With r2SCAN+D4, we obtain for BiCdO₂Br (I4mm) (remark: without LO-TO splitting) a top optical phonon of 484 cm⁻¹. With r2SCAN, we obtain for Y2BeO4 (Pnma) (remark: without LO-TO splitting) a top optical phonon of 1084 cm⁻¹. Calculations on pseudowollastonite-type BaGeO₃ with r2SCANh (remark: without LO-TO splitting) yield a top optical phonon of 884 cm⁻¹. Calculations on MgZn₂Se₃ (Cc) with HSEsol (remark: without LO-TO splitting) yield a top optical phonon of 301 cm⁻¹. With r2SCAN+rVV10, we obtain for KSbS₂ (P2₁/c) (remark: without LO-TO splitting) a top optical phonon of 353 cm⁻¹. Calculations on Ba4Ta2O9 (P-3c1) with r2SCAN (remark: without LO-TO splitting) yield a top optical phonon of 744 cm⁻¹. Experimentally, In2O3 (Ia-3) has a highest zone-centre phonon of 628 cm⁻¹ (cubic bixbyite, powder, 300 K, Raman scattering). With r2SCANh, we obtain for bixbyite In₂O₃ (remark: without LO-TO splitting) a top optical phonon of 633 cm⁻¹. Calculations on AlTaO₄ (C2/m) with r2SCAN0 (remark: without LO-TO splitting) yield a top optical phonon of 984 cm⁻¹. With HSEsol, we obtain for Zn₃BeTe₄ (P4̄3m) (remark: without LO-TO splitting) a top optical phonon of 434 cm⁻¹. Experiment gives ZnAl2O4 (Fd-3m) a highest zone-centre phonon of 758 cm⁻¹ (single crystal, Raman). Calculations on ZnAl2O4 spinel (Fd-3m) with r2SCANh (remark: without LO-TO splitting) yield a top optical phonon of 793 cm⁻¹. With r2SCAN0, we obtain for Y₃InO₆ (R3̄) (remark: without LO-TO splitting) a top optical phonon of 639 cm⁻¹. With r2SCANh, we obtain for BaMg₃TiN₄ (Cm) (remark: without LO-TO splitting) a top optical phonon of 767 cm⁻¹. Calculations on PbMgF4 (Cmc21) with PBE0 (remark: without LO-TO splitting) yield a top optical phonon of 506 cm⁻¹. As measured, InS (Pnnm) has a highest zone-centre phonon of 317.6 cm⁻¹ (single crystal, 300 K, Raman scattering). With HSEsol, we obtain for orthorhombic InS (remark: without LO-TO splitting) a top optical phonon of 348 cm⁻¹. With r2SCANh, we obtain for Ta₃O₇F (Cmmm) (remark: without LO-TO splitting) a top optical phonon of 1007 cm⁻¹. Calculations on KHgI₃ (Pna2₁) with r2SCAN+rVV10 (remark: without LO-TO splitting) yield a top optical phonon of 150 cm⁻¹. Calculations on In₂SiO₅ (Pnnm) with HSE06 (remark: without LO-TO splitting) yield a top optical phonon of 1003 cm⁻¹. Calculations on CdPt3O6 (Cmmm) with HSE06 (remark: without LO-TO splitting) yield a top optical phonon of 729 cm⁻¹. With r2SCAN, we obtain for Ruddlesden–Popper Ba₃Zr₂O₇ (remark: without LO-TO splitting) a top optical phonon of 660 cm⁻¹. Calculations on BaZnGeSe₄ (Ama2) with r2SCAN (remark: without LO-TO splitting) yield a top optical phonon of 295 cm⁻¹. With HSE06, we obtain for TeSeO₄ (Ima2) (remark: without LO-TO splitting) a top optical phonon of 862 cm⁻¹. Calculations on Na3GaS3 (P21/c) with r2SCAN (remark: without LO-TO splitting) yield a top optical phonon of 395 cm⁻¹. With r2SCANh, we obtain for Ba(N₃)Cl (P2₁/m) (remark: without LO-TO splitting) a top optical phonon of 2169 cm⁻¹. Calculations on Cu₂ZnSiSe₂S₂ (C2) with r2SCAN+rVV10 (remark: without LO-TO splitting) yield a top optical phonon of 465 cm⁻¹. Calculations on ordered MgSe₀.₅S₀.₅ (P4̄m2) with r2SCAN+rVV10 (remark: without LO-TO splitting) yield a top optical phonon of 334 cm⁻¹. Calculations on CuTaO3 (R-3c) with r2SCANh (remark: without LO-TO splitting) yield a top optical phonon of 879 cm⁻¹. Calculations on Ba₄CaCu₂V₄F₂₈ (C2) with r2SCAN+U (remark: without LO-TO splitting) yield a top optical phonon of 679 cm⁻¹. With r2SCAN, we obtain for BaCrTeO₆ (C2) (remark: without LO-TO splitting) a top optical phonon of 711 cm⁻¹. With r2SCAN, we obtain for Ti7Ge3O20 (Cmmm) (remark: without LO-TO splitting) a top optical phonon of 816 cm⁻¹. With r2SCAN+U, we obtain for Ca₃MgSi₂O₈ (Pmc2₁) (remark: without LO-TO splitting) a top optical phonon of 945 cm⁻¹. Calculations on Bi₂Te₂O₇ (C2/m) with HSE06 (remark: without LO-TO splitting) yield a top optical phonon of 748 cm⁻¹. Calculations on CaZrO₃ (R3c) with r2SCAN (remark: without LO-TO splitting) yield a top optical phonon of 769 cm⁻¹.